WGeSi [I4mm], In_Si center, site fraction 1/9
functional: SevenNet-0 (machine-learned potential)
energy of substitution: 1.72 eV

coccinite (HgI2), sheet, 3 layers thick
functional: r2SCAN+D3(BJ)
IP: 6.29 eV

GeP, sheet
functional: HSEsol
electron affinity (EA): 3.79 eV

W3S4Se2 [Cm], neutral W_Se center (site 2 of 2), supercell size: 27 atoms
functional: r2SCAN0
calculated energy of the lowest unoccupied state relative to the highest occupied state: 2.080 eV
total spin magnetic moment of the cell: 2 Bohr magnetons
largest on-site spin moment: 2.030 Bohr magnetons

ordered PbS0.5Se0.5 [P3m1], (11-20) surface plane, film thickness 5.0 Å
functional: DFT (PBE)
electron affinity (EA): 2.76 eV

PtPdSi [I-4m2], (100) surface, 6.1 Å film
functional: r2SCAN meta-GGA
remark: doubtful: it includes the strain energy of another functional's geometry
surface energy σ: 1.32 J/m²

YInGeSiO7 [P1]
functional: DFT (PBE)
crystallographic density Dx: 4.705 g/cm^3
nearest-neighbor distance averaged over all atoms: 1.788 Å
a-axis length: 4.865 Å
length of lattice vector b: 5.619 Å
lattice parameter c: 5.688 Å
average bond length from Y to its 6 closest atoms: 2.291 Å

ordered InP0.6As0.4 [Cm]
functional: HSE03
calculated largest Eg near the Fermi energy: 0.783 eV
calculated energy of the lowest unoccupied state relative to the highest occupied state: 0.783 eV
experimental value: InP0.6As0.4 (alloy, F-43m): band gap 0.93 eV (film, 4 K, photoluminescence)

orthorhombic PdSi, (100) surface plane, film thickness 11.1 Å
functional: PW91
electronic density of states near the Fermi level (within about 0.2 eV): 0.381 states/eV per atom

TiMo2TaS8 [Pmm2], P_S center (next to 1 Mo and 2 Ti), site fraction 1/32
functional: GFN1-xTB (tight binding)
electronic density of states near the Fermi level (within about 0.4 eV): 0.702 states/eV per atom

ordered Sn0.5Si0.5O2 [Cmmm], (010) surface plane, film thickness 12.9 Å
functional: rigid-ion Morse (force field)
surface energy σ: 1.94 J/m²

HfAl3 [C2/m], neutral Va_Al center (site 2 of 3), 32-site supercell, μ_Al at the Al-rich limit
functional: DFT (PBEsol)
formation energy: 1.91 eV

Sc4InAl2GaN8 [P2/m], Si_Al center, site fraction 1/4
functional: r2SCAN meta-GGA
energy of substitution: 2.30 eV

TiTaAl6 [Cmmm], Sc_Ti center, site fraction 1/4
functional: DFT (PBEsol)
electronic density of states near the Fermi level (within about 0.4 eV): 0.326 states/eV per atom

Ba2LaCu3O6 [P4/mmm], neutral Va_Ba center, 24-atom host supercell, chemical potentials taken from the elemental phases
functional: AM05
remark: doubtful: it includes the strain energy of another functional's geometry
formation energy: 7.67 eV

NbP [I4_1md]
functional: DFT (PBE)
E_f: -1.04 eV/atom